{"formula": "SnAg₂SrS₃Se", "sg": "#1", "xc": "HSE06", "calculated smallest direct gap [eV]": 1.861}
{"formula": "Fe3Co2Ni5", "sg": "P3m1", "xc": "EAM (force field)", "shear modulus (Hill average) [GPa]": 55.07, "Young's modulus (Hill average) [GPa]": 147.3, "elastic constant C11 [GPa]": 246.5, "elastic constant C12 [GPa]": 149.9, "elastic constant C13 [GPa]": 75.17, "elastic constant C33 [GPa]": 267.2}
{"formula": "NiV₄InSe₈", "sg": "#216", "xc": "r2SCAN", "remark": "doubtful", "magnetic moment [μB/atom]": 0.50}
{"formula": "ordered GaP₀.₆As₀.₄", "sg": "#5", "case": "under +1.12% shear between [010] and [001]", "xc": "PET-OMat-S (machine-learned potential)", "energy relative to the unstrained cell [meV/atom]": 0.438, "shear stress [GPa]": 0.604}
{"formula": "Zr₂ScLiO₆", "sg": "#146", "xc": "SevenNet-0+D3(BJ) (machine-learned potential)", "volume [Å³/atom]": 12.0}
{"formula": "Na2SiSe3", "sg": "Cmc21", "case": "-0.5% biaxial strain in the (001) plane", "xc": "HSE06", "calculated band gap [eV]": 3.23}
{"formula": "Na2NiO2", "sg": "Immm", "case": "-1.5% biaxial strain in the (100) plane, other dimensions held", "xc": "PBEsol", "electron effective mass [m_e]": 1.17}
{"formula": "NbTiSb", "sg": "#107", "xc": "vdW-DF-cx", "formation energy [eV/atom]": -0.32}
{"formula": "rock-salt GeS", "sg": "Fm-3m", "xc": "LDA", "formation energy [eV/atom]": -0.44, "lab value": "GeS (orthorhombic, Pnma): formation enthalpy = -69 kJ/mol"}
{"formula": "Cd4ZnS5", "sg": "I-4m2", "case": "-2.4% biaxial strain in the (001) plane", "xc": "rSCAN", "onset of strong absorption (10 per μm) [eV]": 3.200, "reflectance at 589 nm [%]": 19.60, "refractive index at 589 nm": 2.565, "refractive index at 193 nm": 2.413, "extinction coefficient at 193 nm": 1.715}
{"formula": "Sb2AsS2", "sg": "C2/m", "case": "+2.25% biaxial strain in the (001) plane", "xc": "LDA", "density of states within about 0.2 eV of the Fermi level [states/eV per atom]": 0.020}
{"formula": "Al₂Sc₃Y₃N₈", "sg": "#160", "case": "uniaxial strain ε = -0.75% along [1-100]", "xc": "HSE06", "calculated band gap [eV]": 1.05}
{"formula": "In5GaNAs5", "sg": "Cm", "xc": "AM05", "density of states within about 0.4 eV of the Fermi level [states/eV per atom]": 0.120}
{"formula": "Co₄Ta₃Ge₄", "sg": "#71", "xc": "PBEsol", "elastic Debye temperature [K]": 407.6}
{"formula": "Ru₆MnTa", "sg": "#123", "xc": "MACE-MPA-0 (machine-learned potential)", "elastic constant C44 [GPa]": 155.3, "Poisson's ratio (Hill average)": 0.301, "longitudinal speed of sound in a polycrystal [km/s]": 5.894, "transverse speed of sound in a polycrystal [km/s]": 3.144, "elastic Debye temperature [K]": 429.5}
{"formula": "Y6ScGaN8", "sg": "P2/m", "xc": "HSE06", "mean distance from the Ga site to its 6 nearest neighbours [Å]": 2.307}
{"formula": "AlIn₃As₃P", "sg": "#156", "xc": "PBEsol", "calculated smallest direct gap [eV]": 0.238}
{"formula": "PbAuAs", "sg": "#198", "xc": "LDA", "volume [Å³/atom]": 22.6}
{"formula": "RhCuTi₄", "sg": "#123", "xc": "PBEsol", "reflectance at 589 nm [%]": 64.52, "refractive index at 589 nm": 3.430, "extinction coefficient at 589 nm": 4.364, "refractive index at 193 nm": 0.968, "extinction coefficient at 193 nm": 2.432}
{"formula": "MnFe11Co4Pd2Ni2", "sg": "I4mm", "xc": "PET-OMat-S (machine-learned potential)", "remark": "without LO-TO splitting", "highest zone-center phonon [cm-1]": 316}
{"formula": "Ga₂Te₅", "sg": "#87", "case": "uniaxial strain ε = +2% along [100]", "xc": "evGW0@r²SCAN", "calculated smallest direct gap [eV]": 1.960, "lab value": "Ga2Te5 (I4/m): smallest direct gap = 1.36 eV (film, optical absorption corrected for scattering)"}
{"formula": "langasite-type Sr₃Fe₃Si₂NbO₁₄", "case": "120° magnetically ordered state", "xc": "HSE06", "remark": "doubtful: differences from other cells or methods may come from unequal k-meshes, smearings or other settings", "largest spin moment on one atom [μB]": 3.832, "lab value": "Sr3Fe3Si2NbO14 (P321): ordered moment = 3.87 μB (for Fe, 1.8 K, neutron powder diffraction)"}
{"formula": "Zn4NiCuGa2", "sg": "P4/mmm", "xc": "HSE06", "remark": "doubtful", "density of states within about 0.2 eV of the Fermi level [states/eV per atom]": 0.220}
{"formula": "Mg₄Eu₃Sr", "sg": "#123", "xc": "HISS", "volume [Å³/atom]": 36.1}
{"formula": "A15 SnV₃", "sg": "#223", "xc": "PBEsol", "density of states within about 0.2 eV of the Fermi level [states/eV per atom]": 1.627}
{"formula": "SnZnO₃", "sg": "#155", "xc": "HSEsol", "electron effective mass [m_e]": 0.24}
{"formula": "Po3AsP", "sg": "P2/c", "case": "+0.75% biaxial strain in the (100) plane", "xc": "SCAN+rVV10", "energy relative to the unstrained cell [meV/atom]": 0.178, "mean in-plane stress, positive in tension [GPa]": 0.414}
{"formula": "TiPt2Al4", "sg": "R-3m", "case": "-1.5% biaxial strain in the (11-20) plane", "xc": "r2SCAN", "volume [Å³/atom]": 15.5}
{"formula": "Zr₂YN₃", "sg": "#139", "xc": "LDA", "remark": "doubtful: it includes the strain energy of another functional's geometry", "formation energy [eV/atom]": -2.13}
{"formula": "AuGe₄BiSb₄", "sg": "#3", "case": "at 3 GPa", "xc": "HSE03", "density of states within about 0.2 eV of the Fermi level [states/eV per atom]": 0.397}
{"formula": "Fe₄CaSb₁₂ skutterudite", "xc": "PBEsol", "spin polarisation near the Fermi level [%]": -43.50, "largest spin moment on one atom [μB]": 0.528}
{"formula": "ordered ZrAs₀.₂₅P₀.₇₅", "sg": "#221", "xc": "PBEsol", "remark": "doubtful", "density of states within about 0.2 eV of the Fermi level [states/eV per atom]": 0.428}